Calculated properties

Calculations on orthorhombic NbMoGe2Si2 (F222) (-0.75% uniaxial strain along [100]) with GGA-PBE yield a volume of 15 Å^3/atom.
With SevenNet-0 (machine-learned potential), we obtain for zinc-blende CdTe (F-43m) a volume of 36 Å^3/atom. Measurements on it find a volume of 34.01 Å³/atom (diffraction).
With SevenNet-0+D3(BJ) (machine-learned potential), we obtain for vacancy-ordered double perovskite Rb2PdCl6 (Fm-3m) a volume of 27 Å^3/atom. Experimentally, it has a volume of 27.69 Å³/atom (diffraction).
Calculations on scheelite-type NaO4I (I41/a) (-1.5% biaxial strain in the (001) plane) with GGA-PBE yield a volume of 15 Å^3/atom. In the lab, unstrained NaO4I (I41/a) shows a volume of 14.18 Å³/atom (diffraction).
With GGA-PBE, we obtain for tetragonal Zr2PtZn (P4mm) a volume of 19 Å^3/atom.
Calculations on marcasite-type ruthenium diantimonide (Pnnm) (-1.2% biaxial strain in the (001) plane) with GGA-PBE yield a volume of 21 Å^3/atom. Experimentally, unstrained RuSb2 (Pnnm) has a volume of 21.05 Å³/atom (diffraction).
Calculations on trigonal MgCdTe2 (P3m1) with WC yield a volume of 34 Å^3/atom.
With r²SCAN, we obtain for orthorhombic HfGeTi2O8 (Pmm2) a volume of 11 Å^3/atom.
With GGA-PBEsol, we obtain for InAl5N5P (P3m1) a volume of 13 Å^3/atom.
With DFT-LDA, we obtain for rhombohedral MoCoAl10 (R-3) (+1.6% biaxial strain in the (0001) plane) a volume of 15 Å^3/atom.
Calculations on NiAs-type PtSn (P63/mmc) (-1% uniaxial strain along [11-20]) with PET-OMat-S (machine-learned potential) yield a volume of 21 Å^3/atom. As measured, unstrained PtSn (P63/mmc) has a volume of 19.91 Å³/atom (diffraction).
With PET-MAD-S 1.6 (machine-learned potential), we obtain for monoclinic In2Ga3AlP6 (Cm) (+1.6% biaxial strain in the (100) plane) a volume of 23 Å^3/atom.
With GGA-PBEsol, we obtain for stannite-type copper manganese tin selenide a volume of 23 Å^3/atom.
With PET-OMAD-S (machine-learned potential), we obtain for monoclinic In3GaPAs3 (Pm) a volume of 26 Å^3/atom.
Calculations on hexagonal TaMoS2Se2 (P-6m2) (+1.2% biaxial strain in the (0001) plane) with PBE+D3(BJ) yield a volume of 20 Å^3/atom.
With GFN1-xTB (tight binding), we obtain for hexagonal TaNbW2Se8 (P-6m2) (-1.5% uniaxial strain along [11-20]) a volume of 18 Å^3/atom.
With GGA-PBEsol, we obtain for tetragonal Pb2ZrSnO6 (P4mm) a volume of 14 Å^3/atom.
With GGA-PBEsol, we obtain for rhombohedral Zr5Al2C3 (R-3m) a volume of 16 Å^3/atom.
Calculations on MgY4ScRh2 (R-3m) with PET-OMat-S (machine-learned potential) yield a volume of 23 Å^3/atom.
Calculations on tetragonal Ni2CuZn3 (P4/mmm) (-2% biaxial strain in the (110) plane) with RPBE yield a volume of 12 Å^3/atom.
Calculations on orthorhombic Ti3NbSi2Ge2 (Pmmm) (at 8 GPa) with MACE-MPA-0 (machine-learned potential) yield a volume of 15 Å^3/atom.
Calculations on trigonal Ga2AlN3 (P3m1) with PBE+D3(BJ) yield a volume of 11 Å^3/atom.
Calculations on trigonal W4S3Se5 (P3m1) (-2% biaxial strain in the (0001) plane) with r2SCAN+D3(BJ) yield a volume of 19 Å^3/atom.
With GGA-PBE, we obtain for defect chalcopyrite ZnGa2S4 (I-4) (+1% biaxial strain in the (001) plane) a volume of 22 Å^3/atom.
With DFT-LDA, we obtain for PdNiGe2 (Pmc21) (-2.25% uniaxial strain along [010]) a volume of 14 Å^3/atom.
Calculations on monoclinic PtPdTe4 (C2/m) (+0.8% biaxial strain in the (001) plane) with PET-MAD-S 1.6 (machine-learned potential) yield a volume of 26 Å^3/atom.
Calculations on monoclinic W3MoSi8 (P2/m) with r²SCAN yield a volume of 13 Å^3/atom.
Calculations on cubic CdIn2 (Fm-3m) with r²SCAN yield a volume of 27 Å^3/atom.
With GFN1-xTB (tight binding), we obtain for orthorhombic NbW6 (Fmmm) (+1% uniaxial strain along [001]) a volume of 17 Å^3/atom.
With revPBE, we obtain for B2 LiMg (at 1.5 GPa) a volume of 20 Å^3/atom.
With rev-vdW-DF2, we obtain for hexagonal SnWTe4 (P-6m2) (-3% biaxial strain in the (0001) plane) a volume of 27 Å^3/atom.
Calculations on tetragonal PtPb4 (P4/nbm) (-2.25% biaxial strain in the (100) plane) with EAM (force field) yield a volume of 29 Å^3/atom. In experiments on unstrained PtPb4 (P4/nbm), the volume is 26.55 Å³/atom (diffraction).